DFT results

crystal & symmetry & expt. & method & result \\
\hline
Ag2MgSnTe4 & I-42m & - & r2SCAN meta-GGA & ρ 5.36 g/cm³; formation energy ΔE_cp relative to the most competing phases 8 meV per atom; cohesion energy 2.85 eV per atom \\
rock-salt yttrium nitride & Fm-3m, cubic & band gap 1.5 eV & HSE06 hybrid DFT & theoretical VBM–CBM gap 1.10 eV \\
K2CdSnTe4 & I-4 & - & r2SCAN meta-GGA & net spin moment 0.00 Bohr magnetons per atom \\
NbFeSb & F-43m & - & HSEsol & atomic volume 16.6 Å3/atom \\
orthorhombic germanium selenide & - & band gap 1.16 eV (orthorhombic) & HSE06 hybrid DFT & theoretical VBM–CBM gap 0.35 eV \\
pyrite-type N2Si & - & - & r2SCAN with the gap of HSE06, with independent particles & film k at 193 nm 0.00; index of refraction of the film at 193 nm 2.58 \\
LiSe2V & P63/mmc, hexagonal & - & r2SCAN meta-GGA & ΔE_f -1.11 eV per atom \\
cesium lead fluoride (CsPbF3) & Amm2, orthorhombic & CsPbF3 (Pm-3m): volume 21.77 Å³/atom (diffraction) & r2SCAN+rVV10 & atomic volume 21.8 Å3/atom \\